{"compound": "tetragonal YInN2", "space_group": "No. 123", "method": "LAK", "volume per atom [Å³ per atom]": 14}
{"compound": "hexagonal Ho2TbCo9Sn6", "space_group": "No. 189", "method": "PBE", "volume per atom [Å³ per atom]": 17}
{"compound": "tetragonal Pb2ZrTiO6", "space_group": "No. 99", "method": "MACE-MPA-0 (machine-learned potential)", "remark": "doubtful: it relaxed to a cell whose proportions differ from the given one's by over 8%", "volume per atom [Å³ per atom]": 15}
{"compound": "Sn2STe", "space_group": "P4/mmm", "method": "MACE-MPA-0 (machine-learned potential)", "volume per atom [Å³ per atom]": 29}
{"compound": "rhombohedral Zn5Se2Te3", "space_group": "No. 160", "system": "ε_biax = -2.4% in the (0001) plane", "method": "MACE-MPA-0 (machine-learned potential)", "volume per atom [Å³ per atom]": 26}
{"compound": "rhombohedral BaTiO3", "space_group": "R3m", "system": "+1% biaxial strain in the (0001) plane", "method": "PET-OMat-S (machine-learned potential)", "volume per atom [Å³ per atom]": 14, "experiment": "unstrained BaTiO3 (R3m): volume 12.84 Å³/atom (diffraction)"}
{"compound": "trigonal Sn3Ge3Si2", "space_group": "No. 156", "method": "PBEsol", "volume per atom [Å³ per atom]": 26}
{"compound": "alpha-AgGaO2", "space_group": "R-3m", "method": "LDA", "volume per atom [Å³ per atom]": 12, "experiment": "AgGaO2 (Pna21): volume 13.59 Å³/atom (293 K, diffraction)"}
{"compound": "cubic Cs2SiF6", "space_group": "No. 225", "method": "PBEsol", "volume per atom [Å³ per atom]": 19, "experiment": "volume 19.52 Å³/atom (diffraction)"}
{"compound": "gamma-Ca2SiO4", "space_group": "Pnma", "method": "SevenNet-0 (machine-learned potential)", "volume per atom [Å³ per atom]": 14, "experiment": "volume 13.81 Å³/atom (diffraction)"}
{"compound": "trigonal HfMoN2", "space_group": "No. 164", "method": "LDA", "volume per atom [Å³ per atom]": 10}
{"compound": "trigonal W2Mo2S5Se3", "space_group": "No. 156", "system": "ε_biax = +3.6% in the (0001) plane", "method": "r2SCAN+D3(BJ)", "volume per atom [Å³ per atom]": 20}
{"compound": "B2 IrAl", "space_group": "No. 221", "method": "PBE", "volume per atom [Å³ per atom]": 14}
{"compound": "alpha-cristobalite SiO2", "system": "ε_biax = +1.2% in the (001) plane", "method": "PBE", "volume per atom [Å³ per atom]": 16, "experiment": "unstrained SiO2 (P41212): volume 14.27 Å³/atom (296 K, diffraction)"}
{"compound": "cubic Na3YBr6", "space_group": "No. 225", "method": "PET-MAD-S 1.6 (machine-learned potential)", "volume per atom [Å³ per atom]": 34}
{"compound": "Ti3NbC4", "space_group": "P-43m", "system": "+2% uniaxial strain along [110]", "method": "GFN1-xTB (tight binding)", "volume per atom [Å³ per atom]": 12}
{"compound": "monoclinic Ge4S2SeTe", "space_group": "No. 12", "method": "MACE-MPA-0 (machine-learned potential)", "volume per atom [Å³ per atom]": 22}
{"compound": "tetragonal RuRhAl2", "space_group": "No. 123", "method": "vdW-DF-cx", "volume per atom [Å³ per atom]": 13}
{"compound": "rhombohedral Ge9Si", "space_group": "No. 160", "system": "ε_biax = -1% in the (0001) plane", "method": "PBEsol", "volume per atom [Å³ per atom]": 22}
{"compound": "monoclinic IrAgCu2", "space_group": "No. 10", "method": "PET-OMat-S (machine-learned potential)", "volume per atom [Å³ per atom]": 14}
{"compound": "monoclinic Cu2Cd3Sn3O8", "space_group": "No. 5", "method": "PBEsol", "volume per atom [Å³ per atom]": 14}
{"compound": "monoclinic Fe2CoNi", "space_group": "No. 10", "method": "EAM (force field)", "volume per atom [Å³ per atom]": 11}
{"compound": "tetragonal MgGa2GeN4", "space_group": "No. 82", "system": "ε_biax = -1.5% in the (110) plane", "method": "PET-MAD-S 1.6 (machine-learned potential)", "volume per atom [Å³ per atom]": 11}
{"compound": "tetragonal LaCu2Ge2", "space_group": "No. 139", "method": "r2SCAN", "volume per atom [Å³ per atom]": 18}
{"compound": "B2NP", "space_group": "R3m", "method": "LDA", "volume per atom [Å³ per atom]": 9}
{"compound": "trigonal CdZn3O4", "space_group": "No. 156", "method": "PBEsol", "volume per atom [Å³ per atom]": 13}
{"compound": "orthorhombic W2MoO9", "space_group": "No. 65", "system": "under uniaxial strain of -1.6% in the [001] direction", "method": "PBE", "volume per atom [Å³ per atom]": 15}
{"compound": "trigonal ZrTiCl6", "space_group": "No. 162", "method": "rev-vdW-DF2", "volume per atom [Å³ per atom]": 25}
{"compound": "trigonal MnFeCo4Ni2", "space_group": "No. 156", "system": "ε_biax = -2% in the (0001) plane", "method": "PET-OMat-S (machine-learned potential)", "volume per atom [Å³ per atom]": 10}
{"compound": "Ge3Si8C3", "space_group": "Cm", "method": "PBE", "volume per atom [Å³ per atom]": 17}
{"compound": "monoclinic IrPdGe2", "space_group": "No. 4", "method": "PBE", "volume per atom [Å³ per atom]": 16}
{"compound": "Ti2Sn2S5Te3", "space_group": "Pm", "system": "-1.2% biaxial strain in the (001) plane", "method": "PBE+D3(BJ)", "volume per atom [Å³ per atom]": 23}